{"formula": "orthorhombic Rb2CoGe2O6", "sg": "No. 20", "xc": "PBE+U", "a [Å]": 6.768, "lattice parameter b [Å]": 10.04, "unit cell dimension c [Å]": 11.09}
{"formula": "ZnTe", "sg": "P63mc", "xc": "HSE06@PBE", "computed minimum direct energy gap [eV]": 2.215, "expt.": "ZnTe (cubic, F-43m): band gap 2.26 eV (300 K)"}
{"formula": "rhombohedral Mg2WGeO6", "sg": "No. 146", "xc": "HSE", "computed minimum direct energy gap [eV]": 2.810}
{"formula": "6H-ZnS", "case": "-0.8% biaxial strain in the (0001) plane", "xc": "DFT-LDA", "computed E_gap [eV]": 2.35, "expt.": "unstrained ZnS (6H, P63mc): band gap 3.84 eV"}
{"formula": "thortveitite-type Mn2P2O7", "sg": "No. 12", "xc": "DFT-LDA", "net spin moment [μ_B/atom]": 0.91}
{"formula": "trigonal VNbCN", "sg": "No. 156", "xc": "PET-OMAD-S (machine-learned potential)", "lowest zone-centre optic mode frequency (negative when imaginary) [1/cm]": 228.2}
{"formula": "6H-SiC", "case": "+1.2% biaxial strain in the (11-20) plane", "xc": "GGA-PBEsol", "hole eff. mass (directional harmonic avg.) [mₑ]": 0.663, "strain energy [meV/atom]": 5.018, "direction-averaged in-plane stress σ_ip (positive for tension) [GPa]": 6.377, "expt.": "SiC (6H, P63mc): hole mass 1 m_e (p-type, Hall measurements)"}
{"formula": "trigonal ordered In0.25Sc0.25Al0.5N", "sg": "No. 156", "xc": "PET-MAD-S 1.6 (machine-learned potential)", "remark": "without LO-TO splitting", "top zone-centre optical mode [1/cm]": 773}
{"formula": "trigonal Pb6C5Ge", "sg": "No. 156", "xc": "rev-vdW-DF2", "theoretical density [g/cm^3]": 9.112, "mean distance to the closest neighbouring atom [Å]": 2.350, "a [Å]": 3.832, "unit cell dimension c [Å]": 19.71, "first-shell ⟨d⟩ at the Pb site [Å]": 2.331}
{"formula": "Nb6PtAl", "sg": "Pm-3", "xc": "MACE-MPA-0 (machine-learned potential)", "remark": "without LO-TO splitting", "top zone-centre optical mode [1/cm]": 228}
{"formula": "WC-type ZrTe", "xc": "GGA-PBE", "average volume per atom [Å^3/atom]": 24.3, "expt.": "volume 23.68 Å³/atom (diffraction)"}
{"formula": "L10 CoPt", "sg": "No. 123", "xc": "MEAM (force field)", "average volume per atom [Å^3/atom]": 13.5, "expt.": "volume 13.34 Å³/atom (diffraction)"}
{"formula": "Sc2YAlO6", "sg": "R3", "xc": "DFT-LDA", "average volume per atom [Å^3/atom]": 10.8}
{"formula": "tetragonal Re2Pb", "sg": "No. 139", "xc": "SCAN", "remark": "doubtful: it includes the strain energy of another functional's geometry", "enthalpy of formation [eV per atom]": 0.64}
{"formula": "cubic Cu2Se", "sg": "No. 216", "xc": "GGA-PBE", "a [Å]": 5.818, "theoretical density [g/cm^3]": 6.951, "mean distance to the closest neighbouring atom [Å]": 2.519, "expt.": "a = 5.84 Å (cubic F-43m); Cu2Se (cubic C1, Fm-3m): density 6.84 g/cm³"}
{"formula": "Li2P3", "sg": "C2/m", "case": "at 4.5 GPa", "xc": "PET-OMat-S+D3(BJ) (machine-learned potential)", "average volume per atom [Å^3/atom]": 16.5}
{"formula": "rhombohedral HgAsSe2", "sg": "No. 166", "xc": "WC", "enthalpy of formation [eV per atom]": -0.12}
{"formula": "orthorhombic ordered Hf0.25Zr0.25Ti0.5S2", "sg": "No. 35", "xc": "revTPSS", "remark": "doubtful: the gap is so narrow that the bands may be inverted", "hole eff. mass (directional harmonic avg.) [mₑ]": 0.244}
{"formula": "monoclinic Si2GeO6", "sg": "No. 5", "case": "+0.75% biaxial strain in the (001) plane", "xc": "GGA-PBE", "effective mass of electrons [mₑ]": 0.54}
{"formula": "monoclinic CrFeI4", "sg": "No. 8", "xc": "LAK", "remark": "doubtful: it includes the strain energy of another functional's geometry", "enthalpy of formation [eV per atom]": -0.59}
{"formula": "monoclinic Ga4B2N3As3", "sg": "No. 8", "case": "on the lattice of Ga4B2N3Sb3", "xc": "r²SCAN", "mean distance to the closest neighbouring atom [Å]": 1.940, "first-shell ⟨d⟩ at the As site [Å]": 2.839}
{"formula": "cubic NiCoAl", "sg": "No. 216", "case": "-1.5% biaxial strain in the (001) plane", "xc": "PET-OMat-S (machine-learned potential)", "strain energy [meV/atom]": 2.658, "direction-averaged in-plane stress σ_ip (positive for tension) [GPa]": -2.012}
{"formula": "monoclinic ordered PbZnSe1.5Te0.5", "sg": "No. 6", "xc": "PET-OMAD-S (machine-learned potential)", "K_0 [GPa]": 41}
{"formula": "cubic Rb2SnI6", "sg": "No. 225", "xc": "GLLB-SC", "computed E_gap [eV]": 0.80}
{"formula": "Ni3SO6", "sg": "R3", "case": "+1.5% biaxial strain in the (0001) plane, other dimensions held", "xc": "GGA-PBE", "remark": "not the ground state", "computed E_gap [eV]": 0.51}
{"formula": "orthorhombic VFe6Co5", "sg": "No. 65", "xc": "revPBE", "remark": "doubtful", "computed E_gap [eV]": 0.00}
{"formula": "rhombohedral Al4C3", "sg": "No. 166", "case": "+0.8% biaxial strain in the (0001) plane", "xc": "GGA-PBE", "computed E_gap [eV]": 1.33, "expt.": "unstrained Al4C3 (R-3m): band gap 3.0 eV (approximate value)"}
{"formula": "rhombohedral ordered In0.2Ga0.8N", "sg": "No. 160", "case": "+3% biaxial strain in the (0001) plane", "xc": "DFT-LDA", "computed minimum direct energy gap [eV]": 0.736, "expt.": "In0.2Ga0.8N (alloy, P63mc): band gap 2.4 eV (film, 298 K, n-type, corrected for Fermi energy using interpolated electron mass, resonant Raman scattering)"}
{"formula": "hexagonal CdS", "sg": "No. 186", "case": "on the lattice of CdSe", "xc": "PBE+rVV10L", "shear modulus (VRH average) [GPa]": 17.89, "Hill Young's modulus E_H [GPa]": 44.56, "elastic tensor component C11 [GPa]": 54.64, "elastic tensor component C12 [GPa]": 19.27, "elastic tensor component C13 [GPa]": 13.81, "expt.": "unstrained CdS (P63mc): Young's modulus 45 GPa, C11 84.32 GPa (quoted from Bolef et al.), C13 47.9 GPa; unstrained CdS (hexagonal (6mm), P63mc): C12 52.1 GPa (single crystal); unstrained CdS (hexagonal, P63mc): shear modulus 15 GPa (polycrystal, 293 K)"}
{"formula": "monoclinic ZrPtS4", "sg": "No. 12", "case": "+0.8% uniaxial strain along [001]", "xc": "optB88-vdW", "hole eff. mass (directional harmonic avg.) [mₑ]": 0.815}
{"formula": "rhombohedral ZrNbN2", "sg": "No. 166", "xc": "r²SCAN", "average volume per atom [Å^3/atom]": 11.4}
{"formula": "monoclinic LaCo3B4O12", "sg": "No. 5", "xc": "PBE+U", "a [Å]": 7.589, "lattice parameter b [Å]": 9.815, "unit cell dimension c [Å]": 5.988, "lattice angle β of the conventional cell [degrees]": 111.9}